Calculated properties

[DFT-r2SCAN] CaGe(PO4)2 in C2/c: hole effective mass mh* at 25° from the (001) normal = 1.4 m0, effective mass of holes in the b direction = 1.8 m0, hole effective mass at 25 degrees from the crystallographic a direction = 7.6 m0
[DFT-r2SCAN] BaCu5GaP2 in P4/mmm: elastic modulus c11 = 180 GPa, elastic modulus c12 = 5.5 GPa, elastic modulus c13 = 68.3 GPa, elastic modulus c33 = 123 GPa, elastic modulus c44 = 45.5 GPa, elastic modulus c66 = 17.5 GPa
[r2SCAN+rVV10] K2Ag2TiTe4 in C222: energy offset between the first and second valence bands = 0.76 eV
[DFT-HSE06] Bi2InO4Cl in P4/mmm: theoretical direct gap Eg^dir = 3.06 eV, theoretical band gap with SOC = 2.35 eV, theoretical min. direct gap (incl. SOC) = 2.85 eV
[DFT-HSE06] Eu2BiH in P4/nmm: theoretical direct gap Eg^dir = 0.55 eV
[DFT-r2SCAN] CaIn3Ga in C2/m: imaginary dielectric function ε2 (interband only) at 0.5 eV = 129, imaginary dielectric function ε2 (interband only) at 0.75 eV = 79, imaginary dielectric function ε2 (interband only) at 1 eV = 58, imaginary dielectric function ε2 (interband only) at 1.25 eV = 48, imaginary dielectric function ε2 (interband only) at 1.5 eV = 38, imaginary dielectric function ε2 (interband only) at 2 eV = 26
[DFT-r2SCAN] Hf4Ru7Si6 in Im-3m, 99Ru Mössbauer parameters: average Mössbauer isomer shift (IS) referenced to ruthenium metal = -0.18 mm/s
[r2SCAN+rVV10] Pd2PtBi6 in P-31m: total DOS at the Fermi energy calculated with SOC = 0.47 per eV per atom
[DFT-r2SCAN] TbRh2Si2 in I4/mmm: real permittivity ε′ at 633 nm = -2.5, dielectric loss factor ε″ at 633 nm wavelength = 17
[r2SCAN+rVV10] Ba2OSe in Pmn2_1: shear modulus G = 19.5 GPa, Young's modulus = 51.6 GPa, Poisson coefficient = 0.32, mass per unit volume = 5.38 g/cm3, bulk modulus = 48.6 GPa, universal anisotropy index A^U = 0.30
[r2SCAN+U] Cu3Co(OH)6Cl2 in P2_1: electron effective mass = 16.00 m0
[DFT-r2SCAN] Sr2Rh4InSn3 in P-4m2: shortest Rh–Sn distance = 2.63 Å, shortest Rh–In distance = 2.68 Å, shortest Sr–Sn distance = 3.45 Å
[r2SCAN+rVV10] C7H9ClN4O4S in P-1: elastic modulus c45 = -2.5 GPa, elastic modulus c46 = -3.5 GPa, elastic modulus c56 = 0.0 GPa
[r2SCAN+rVV10] Cs3CaHg2Cl9 in P-3m1: Bader partial charge averaged over Cs sites = 0.89 e, Bader partial charge averaged over Ca sites = 1.58 e, Bader partial charge averaged over Hg sites = 0.98 e, Bader partial charge averaged over Cl sites = -0.69 e
[r2SCAN+rVV10 shifted to the HSE06 gap] K2ZnSn2Se6 in P4/ncc: long-wavelength refractive index = 2.37, ε∞ = 5.60, 589 nm refractive index = 2.56, long-wavelength birefringence = 0.266, refractive-index anisotropy at 589 nm = 0.332, direct-transition absorption onset at α = 1 × 10⁴ cm⁻¹ = 2.70 eV
[DFT-r2SCAN] Hf3Rh2IrGa3 in P-62m: Hf 5d contribution to N(EF) in states per eV per Hf atom = 0.46, Rh 4d contribution to N(EF) in states per eV per Rh atom = 0.28, Ir 5d contribution to N(EF) in states per eV per Ir atom = 0.39, Ga 4s contribution to N(EF) in states per eV per Ga atom = 0.013, Ga 4p contribution to N(EF) in states per eV per Ga atom = 0.32
[r2SCAN+rVV10] C19H13Br2N3O2 in C2/c: DOS effective mass md* of the conduction band = 9.0 m0, effective density of states at the conduction band edge at 300 K = 6.8e+20 cm⁻³, E_CB2 − E_CB1 = 0.00 eV, mh* = 6.1 m0, valence band DOS mass = 7.6 m0, Nv at 300 K = 5.3e+20 cm⁻³
[DFT-r2SCAN] Y2PdCu2 in C2/m: real permittivity ε′ at 633 nm = -7.0, dielectric loss factor ε″ at 633 nm wavelength = 13
[r2SCAN+rVV10] Ca2LaScSe4 in P2/m: bare Drude plasma energy = 3.70 eV, lowest principal unscreened plasma frequency = 3.05 eV, first (lowest) plasmon energy = 11.20 eV, absorptance averaged over the solar spectrum in the opaque limit = 64 %, light transmittance τv of a 10 nm layer = 80 %, hyperbolic bandwidth = 0.00 eV
[DFT-r2SCAN] Pt2RhGe in P4/mmm: N(EF) = 0.57 per eV per atom
[r2SCAN+rVV10] Ag3Hg2In3Te8 in P-4: shear modulus G = 13.5 GPa, Young's modulus = 36.7 GPa, Poisson coefficient = 0.36, mass per unit volume = 6.43 g/cm3, bulk modulus = 44.3 GPa, universal anisotropy index A^U = 1.1
[DFT-r2SCAN] Rh2ZnSn4 in R-3m: bulk modulus K = 91 GPa
[r2SCAN shifted to the HSE06 gap] strontium amide (Sr(NH2)2) in P2_1/c: direct-transition absorption onset at α = 1 × 10⁴ cm⁻¹ = 3.96 eV, theoretical absorption onset energy minus bandgap = 0.19 eV, direct-transition absorption onset at α = 10 × 10⁴ cm⁻¹ = 6.12 eV, direct optical absorption coefficient α at λ = 589 nm = 0.00 per μm, maximum theoretical PV efficiency for a 0.5-micrometer-thick absorber (direct absorption only) = 0.0 %
[r2SCAN+U] CrTa2O5N in P1: Curie–Weiss temperature = -17 K
[DFT-r2SCAN] BaAgIrF6 in P312: Bader partial charge averaged over Ag sites = 0.78 e, Bader partial charge averaged over Ba sites = 1.77 e, Bader partial charge averaged over Ir sites = 1.73 e, Bader partial charge averaged over F sites = -0.71 e
[r2SCAN+rVV10] CaLa2O2 in I4/mmm: number of 5d electrons per lanthanum atom in filled states = 1.5, DOS-weighted average of E − EF over occupied La 5d states = -3.88 eV, number of 4f electrons per lanthanum atom in filled states = 0.2, DOS-weighted average of E − EF over occupied La 4f states = -4.26 eV, number of 2p electrons per oxygen atom in filled states = 4.7, DOS-weighted average of E − EF over occupied O 2p states = -5.31 eV
[DFT-r2SCAN] Y2MgS3 in P-3m1 (remark: metallic, and in good metals electrons carry most of the heat): carrier thermal conductivity at 300 K according to the Wiedemann–Franz law = 13 W/(m·K), B/G ratio = 1.83, longitudinal speed of sound = 6.09 km/s, transverse sound velocity = 3.43 km/s, average sound speed v_avg = 3.81 km/s, Debye characteristic temperature = 417 K, theoretical minimum κL = 0.97 W/(m·K)
[DFT-r2SCAN] FeRh4ZnIn2 in P4/mmm: theoretical energy band gap = 0.00 eV
[r2SCAN+rVV10] K2YUSe4 in P2/m: volume per atom = 29.5 A^3/atom
[r2SCAN+rVV10] ordered Ba0.25Ca0.75S in P4/mmm: average volume of barium atoms by Bader partitioning = 24.3 Å³, average volume of calcium atoms by Bader partitioning = 14.2 Å³, average volume of sulfur atoms by Bader partitioning = 34.7 Å³
[DFT-r2SCAN] Rb3TlCd2F9 in P-3m1: magnetization M = 0.00 μ_B/atom
[DFT-r2SCAN] La4Mg7Ge6 in C2/m: volume per atom = 23.9 A^3/atom [lab value: volume 23.76 Å³/atom (296 K, diffraction)]